{"formula": "orthorhombic CrWN₂", "sg": "Pmm2, No. 25", "xc": "r²SCAN", "remark": "without LO-TO splitting", "top zone-centre optical mode [cm-1]": 652}
{"formula": "CaCu2GeSi", "sg": "I4mm", "xc": "r²SCAN", "calculated Eg [eV]": 0.0}
{"formula": "Co2Ni3Ag", "sg": "P4/mmm", "case": "+1.5% biaxial strain in the (001) plane, other dimensions held", "xc": "rVV10", "density of states within about 0.2 eV of the Fermi energy [states/eV per atom]": 1.145, "spin polarization near the Fermi level [%]": -73.36, "highest spin moment of any atom [Bohr magnetons]": 1.739}
{"formula": "BaSr2CaSe2S2", "sg": "P2/m", "xc": "r²SCAN+D3(BJ)-ATM", "hole eff. mass (directional harmonic avg.) [mₑ]": 0.501, "highest zone-center phonon frequency of the computed cell [cm-1]": 230.8, "BaSr₂CaSe₄–BaSr₂CaS₄ mixing energy (P2/m endmembers as reference) [meV per atom]": 23.85}
{"formula": "Mg2HgZn3Se6", "sg": "P3m1", "xc": "TASK", "CBM effective mass [mₑ]": 0.20}
{"formula": "α-SnS", "sg": "Pnma, No. 62", "case": "under biaxial strain of +3% in the (001) plane, other dimensions fixed", "xc": "HISS", "calculated minimum vertical band gap [eV]": 2.295, "energy difference ΔE with respect to the unstrained lattice [meV per atom]": 8.867, "avg. in-plane stress (+ = tension) [GPa]": 1.704, "observed": "unstrained SnS (alpha-SnS, orthorhombic Pnma): smallest direct gap = 1.3 eV (single crystal, 300 K, spectroscopic ellipsometry)"}
{"formula": "YIr2Sn", "sg": "I4/mmm", "xc": "HSE", "formation enthalpy [eV/atom]": -0.7}
{"formula": "orthorhombic Ni₅Pb", "sg": "Cmmm, No. 65", "xc": "rev-vdW-DF2", "remark": "doubtful: it includes the strain energy of another functional's geometry", "formation enthalpy [eV/atom]": 0.1}
{"formula": "tetragonal Au₂AgIn", "sg": "I4̄m2, No. 119", "xc": "GGA-PBEsol", "formation enthalpy [eV/atom]": -0.1}
{"formula": "rhombohedral BeZn₄S₄Te", "sg": "R3m, No. 160", "xc": "r²SCAN", "calculated Eg [eV]": 0.8}
{"formula": "HgCdSe2", "sg": "R3m", "xc": "HISS+SOC", "calculated Eg [eV]": 0.7}
{"formula": "ZrNi2Si2", "sg": "I4/mmm", "case": "-2.25% biaxial strain in the (110) plane, other dimensions held", "xc": "PET-OMat-S (machine-learned potential)", "remark": "without LO-TO splitting", "top zone-centre optical mode [cm-1]": 542}
{"formula": "orthorhombic Mg₂CdNi₃Zn₂", "sg": "Immm, No. 71", "xc": "r²SCAN+rVV10", "atomic volume [Å³/atom]": 14}
{"formula": "NaCdIrH6", "sg": "F-43m", "xc": "HSE", "calculated minimum vertical band gap [eV]": 5.148}
{"formula": "D022 NbAl₃", "case": "uniaxial strain ∥ [100]: -1.5%, transverse dimensions constant", "xc": "r²SCAN", "remark": "without LO-TO splitting", "top zone-centre optical mode [cm-1]": 378}
{"formula": "monoclinic ZrTiSe₄", "sg": "P2/m, No. 10", "xc": "rVV10", "atomic volume [Å³/atom]": 24, "observed": "volume = 23.13 Å³/atom (diffraction)"}
{"formula": "cubic Li₃N", "sg": "Pm3̄m, No. 221", "case": "[001] axis strained uniaxially by +2%", "xc": "GGA-PBEsol", "energy difference ΔE with respect to the unstrained lattice [meV per atom]": 1.878, "uniaxial stress (+ tensile, − compressive) [GPa]": 2.081}
{"formula": "orthorhombic NbCu", "sg": "Pmmn, No. 59", "xc": "PET-MAD-S 1.6 (machine-learned potential)", "remark": "doubtful: it relaxed to a cell whose proportions differ from the given one's by over 8%", "atomic volume [Å³/atom]": 15}
{"formula": "tetragonal CsNaSe", "sg": "P4/nmm, No. 129", "xc": "r²SCAN", "low-frequency dielectric constant": 8}
{"formula": "orthorhombic NbTiSi₂", "sg": "Amm2, No. 38", "xc": "HSE", "density of states within about 0.2 eV of the Fermi energy [states/eV per atom]": 0.446, "average Fermi velocity [10⁵ m/s]": 4.763, "Voigt–Reuss–Hill shear modulus [GPa]": 103.6, "Young's modulus E in the Hill approximation [GPa]": 261.5, "νH": 0.262, "isotropic aggregate VP [km/s]": 7.642}
{"formula": "Hg3Zn3Se4Te2", "sg": "Cm", "case": "at 1.5 GPa", "xc": "PET-OMat-S+D3(BJ) (machine-learned potential)", "atomic volume [Å³/atom]": 27}
{"formula": "rhombohedral AuAlS₂", "sg": "R3̄m, No. 166", "xc": "MN15-L", "calculated Eg [eV]": 2.4}
{"formula": "orthorhombic HfMoGe", "sg": "Pnma, No. 62", "case": "+0.5% isotropic strain within the (010) plane", "xc": "r²SCAN", "calculated Eg [eV]": 0.0}
{"formula": "hcp Pd", "sg": "P6₃/mmc, No. 194", "xc": "GGA-PBEsol", "single-crystal elastic constant C13 [GPa]": 146.5, "single-crystal elastic constant C33 [GPa]": 301.0, "single-crystal elastic constant C44 [GPa]": 32.26, "νH": 0.398, "isotropic aggregate VP [km/s]": 4.648, "transverse wave speed cT in a polycrystalline solid [km/s]": 1.913, "observed": "Pd (Fm-3m): Poisson's ratio = 0.39 (polycrystal, 295 K), longitudinal speed of sound = 4.57 km/s (ultrasonic); Pd (fcc, Fm-3m): transverse speed of sound = 1900 m/s"}
{"formula": "orthorhombic SrCaSb₂O₄Cl₂", "sg": "Amm2, No. 38", "xc": "HISS+SOC", "lowest zone-center optical phonon frequency (negative if imaginary) [cm-1]": 94.46}
{"formula": "AuSn2In", "sg": "I-4m2", "xc": "PET-OMat-S (machine-learned potential)", "formation enthalpy [eV/atom]": 0.0}
{"formula": "tetragonal Zr₄PtCu", "sg": "P4/mmm, No. 123", "xc": "r²SCAN+rVV10", "atomic volume [Å³/atom]": 20}
{"formula": "ZrC", "sg": "P6/mmm", "xc": "revTPSS", "calculated Eg [eV]": 0.0}
{"formula": "cubic ScTaMo₄", "sg": "F4̄3m, No. 216", "xc": "optB88-vdW", "density of states within about 0.2 eV of the Fermi energy [states/eV per atom]": 0.525}
{"formula": "orthorhombic AlAsO₄", "sg": "Cmmm, No. 65", "xc": "GGA-PBEsol", "static refractive index n(0) averaged over directions": 2.026, "observed": "AlAsO4 (trigonal, P3121): refractive index = 1.596 (at 589.6 nm)"}
{"formula": "rhombohedral KGdTe₂", "sg": "R3̄m, No. 166", "xc": "r²SCAN0", "calculated Eg [eV]": 2.5}
{"formula": "cubic MgYAuGa", "sg": "F4̄3m, No. 216", "xc": "MACE-MPA-0 (machine-learned potential)", "Voigt–Reuss–Hill shear modulus [GPa]": 27.43, "Young's modulus E in the Hill approximation [GPa]": 73.10, "single-crystal elastic constant C11 [GPa]": 99.27, "single-crystal elastic constant C12 [GPa]": 59.30, "single-crystal elastic constant C44 [GPa]": 33.91, "νH": 0.332}